Simulation summary

CoSc$_{3}$O$_{6}$ (#148) by DFT-HSE06 -> computed minimum direct energy gap 4.54 eV
Ag2InGaSe2S2 (C2) by DFT-HSE06 -> computed minimum direct energy gap 1.56 eV
ZnSb2O6 (P42/mnm) by DFT-HSE06 -> computed minimum direct energy gap 2.85 eV, calculated density 6.62 g/cm³; vs measured: band gap 3.38 eV (tri-rutile, single crystal, optical absorption), density 6.635 g/cm³ (ordoñezite)
MgZn$_{4}$S$_{5}$ (#31) by DFT-HSE06 -> computed minimum direct energy gap 3.35 eV